DFT results

| compound | case | theory | hole conductivity effective mass (directional harmonic mean) [m_e] | elastic strain energy [meV per atom] | average in-plane normal stress (+ tensile, − compressive) [GPa] | observed |
|---|---|---|---|---|---|---|
| rhombohedral WS2 | (0001) in-plane biaxial strain of -1.2% | vdW-DF-C09 | 0.658 | 4.873 | -3.818 | WS2 (single layer, P63/mmc): hole mass = 0.39 m_e (monolayer, film, 300 K, parabolic fit of ARPES bands) |